With PBEsol, we obtain for In4BAs5 in R3m a lowest optical phonon at the zone centre (negative if imaginary) of 30.83 cm⁻¹. Calculations on PMCA Cu2ZnSnS4 with PBEsol yield a lowest optical phonon at the zone centre (negative if imaginary) of 68.82 cm⁻¹. With HSEsol, we obtain for Al2 Co3 Nb1 in P4/mmm (at 10 gigapascals) a lowest optical phonon at the zone centre (negative if imaginary) of 152.5 cm⁻¹. With PET-OMAD-S (machine-learned potential), we obtain for zinc-blende SiGe (uniaxial [001] strain of +3.6%, laterally clamped) a lowest optical phonon at the zone centre (negative if imaginary) of 386.9 cm⁻¹. Calculations on Mg1 O6 V2 in C2/m (at 16 gigapascals) with r2SCAN yield a lowest optical phonon at the zone centre (negative if imaginary) of 188.2 cm⁻¹, a mean lattice thermal conductivity at 300 K of 9.270 W/(m K) and a mean lattice thermal conductivity at 300 K with a single isotope of each element of 9.302 W/(m K). With LDA, we obtain for Au4 Pt1 in I4/m (under biaxial strain of +1.5% in the (100) plane) a lowest optical phonon at the zone centre (negative if imaginary) of 94.41 cm⁻¹. With r2SCAN, we obtain for Pd1 Sb3 Zr2 in P-4m2 (under biaxial strain of +3% in the (001) plane, other dimensions fixed) a lowest optical phonon at the zone centre (negative if imaginary) of 52.49 cm⁻¹. Calculations on Pb5SSe4 in R3m (on the lattice of Hg5SSe4) with r2SCAN yield a lowest optical phonon at the zone centre (negative if imaginary) of -50.77 cm⁻¹. With r2SCAN+D3(BJ), we obtain for Hf1 Pt1 S4 in P-3m1 (under biaxial strain of +2% in the (0001) plane) a lowest optical phonon at the zone centre (negative if imaginary) of 27.48 cm⁻¹. Calculations on Hf2 Ni1 in I4/mcm with PET-OMat-S (machine-learned potential) yield a lowest optical phonon at the zone centre (negative if imaginary) of 69.68 cm⁻¹. Calculations on alpha-ZnP2 in P43212 (under biaxial strain of +3% in the (001) plane, other dimensions fixed) with r2SCAN yield a lowest optical phonon at the zone centre (negative if imaginary) of 58.05 cm⁻¹, a mean electronic relative permittivity of 8.977 and a long-wavelength refractive index (mean over directions) of 2.996. Experimentally, unstrained ZnP2 (P41212) has a refractive index of 3.28 (single crystal, at 632.8 nm, in the basal plane, 293 K). With r2SCAN, we obtain for La1 Na1 Pb1 Se1 Te2 in Cmcm a lowest optical phonon at the zone centre (negative if imaginary) of -43.04 cm⁻¹, a mean electronic relative permittivity of 9.864 and a long-wavelength refractive index (mean over directions) of 3.141.